First-principles data

calcium tin oxide Ca3Sn2O7 (Cmc21) by DFT-LDA (remark: doubtful: it includes the strain energy of another functional's geometry) -> formation energy -2.78 eV per atom
tin telluride SnTe5 (P2/m), (100) surface plane, 5.5 Å thick film by r²SCAN -> mean distance to the nearest neighbour 3.032 Å, distance between the film's outermost nuclei 3.314 Å, shortest distance between two atoms 2.998 Å
TiW2Al5 intermetallic (P4/mmm), neutral Al antisite on the W site (next to 12 Al), 32-atom simulation cell, with respect to the elemental phases by r2SCAN+SOC -> formation energy 0.35 eV
scandium vanadium oxide ScVO4 (Cmcm) by MACE-MPA-0 (machine-learned potential) -> shear modulus (Hill average) 42.41 GPa, Young's modulus (Hill average) 107.6 GPa, Poisson's ratio (Hill average) 0.268, longitudinal speed of sound in a polycrystal 6.448 km/s, transverse speed of sound in a polycrystal 3.630 km/s, elastic Debye temperature 501.9 K
CdGeP2 chalcopyrite, vanadium-for-Ge substitution, 1 out of 8 by GGA-PBEsol -> substitution energy 0.41 eV
PuZnPd intermetallic (Imma) by PBEsol+SOC -> magnetic moment 1.73 μB per atom
ZrPd3 intermetallic (I4/mmm), (100) surface plane, 4.0 Å thick film by SOGGA -> density of states within about 0.2 eV of the Fermi level 0.749 states/eV per atom
sodium gadolinium selenide NaGdSe2 (R-3m) by GGA-PBEsol -> calculated band gap 1.32 eV
francium tungsten fluoride Fr2WF6 (Fm-3m), Nb-for-W substitution, 1 out of 4 by GGA-PBEsol -> substitution energy -3.74 eV
Sn2PbGeSeTe3 (Pm) by GGA-PBEsol -> volume 29.6 Å³ per atom
Hf2Ta2S3Se5 (Pm) by rMS-RPBEl -> density of states within about 0.4 eV of the Fermi level 0.342 states/eV per atom
MnFeCo2Ni4 intermetallic (P-4m2), Li-for-Mn substitution, 1 out of 4 by r2SCAN+rVV10 -> substitution energy 1.16 eV
CaMgAl intermetallic (P-62m), (10-10) surface plane, 20.3 Å thick film by DFT-LDA -> work function 3.24 eV
Cd3HgZn2S6 (P3m1), P substituting for S (site 5 of 6), 1 in 18 by DD-r2SCANH -> calculated gap between filled and empty levels 0.000 eV
Y4N2Te3 (C2/m) by AM05 -> hole mass (harmonic mean over directions) 0.303 m_e
Sc5Co2In4 intermetallic (Pbam), (100) surface plane, 7.5 Å thick film by DFT-LDA -> work function 3.89 eV
CaMgIn intermetallic (P4/nmm) by r²SCAN -> volume 27.9 Å³ per atom
calcium copper zinc germanide Ca2Cu3ZnGe4 (P-4m2), neutral Ge antisite on the Cu site (5-fold site), 30-atom simulation cell, with respect to the elemental phases by HSE (remark: doubtful: it includes the strain energy of another functional's geometry) -> formation energy 0.53 eV
scandium indium sulfide Sc3InS (R-3m), Ge-for-In substitution, 1 out of 7 by HSE (remark: doubtful: it includes the strain energy of another functional's geometry) -> substitution energy 0.55 eV
niobium selenide Nb3Se2, neutral vacancy on the Se sublattice in a sheet, 45-atom simulation cell, Nb-rich chemical potentials by r²SCAN -> formation energy 0.87 eV
TaPd9Ga2 intermetallic (P4/mmm) by r²SCAN -> lattice constant a 3.910 Å, lattice constant c 11.67 Å
Ti2Ta4Nb (P-1), neutral Ta-on-Ti antisite, 35-atom cell, from the pure elements by r²SCAN -> formation energy 0.01 eV
D03 Fe3Ga by r2SCAN+rVV10 (remark: doubtful: the average over energy may be far from the value at the Fermi level itself, and can even change the other way) -> density of states within about 0.4 eV of the Fermi level 0.745 states/eV per atom
lanthanum tungsten nitride LaWN2 (C2/m) by SOGGA -> volume 13.9 Å³ per atom
Ca2WSeO8 (P2/c) by r²SCAN -> mean distance from Se to its 4 nearest neighbours 1.661 Å
Y5Sc4Rh4 (I4/m), (101) surface, 11.8 Å film by r²SCAN -> surface energy 1.14 J/m²
H8Mn4P4SO19 (P1) by HLE17 (remark: not the ground state) -> largest spin moment on one atom 4.016 μB
zirconium gallium antimonide Zr2GaSb3 (P-4m2), neutral Zr antisite on the Sb site (9-fold site), 24-atom simulation cell, with respect to the elemental phases by SevenNet-0 (machine-learned potential) -> formation energy 1.67 eV
Hf5MnRh4 intermetallic (P4/mmm) by HSE (remark: doubtful) -> density of states within about 0.2 eV of the Fermi level 0.669 states/eV per atom
hafnium zirconium germanide Hf3Zr2Ge3 (P63/mcm), Ga-for-Ge substitution, 1 out of 12 by r2SCAN+SOC -> density of states within about 0.4 eV of the Fermi level 0.478 states/eV per atom
Na4HgP2 (R-3m), (11-20) surface, 12.4 Å film by MACE-MPA-0 (machine-learned potential) -> surface energy 0.43 J/m²
calcium zinc nitride Ca2ZnN2 (I4/mmm) by r²SCAN -> lattice constant a 3.578 Å, lattice constant c 12.56 Å, density 3.586 g/cm³, mean distance to the nearest neighbour 2.059 Å, shortest distance between two atoms 1.828 Å; vs experiment: a = 3.583, c = 12.658 Å (powder X-ray diffraction)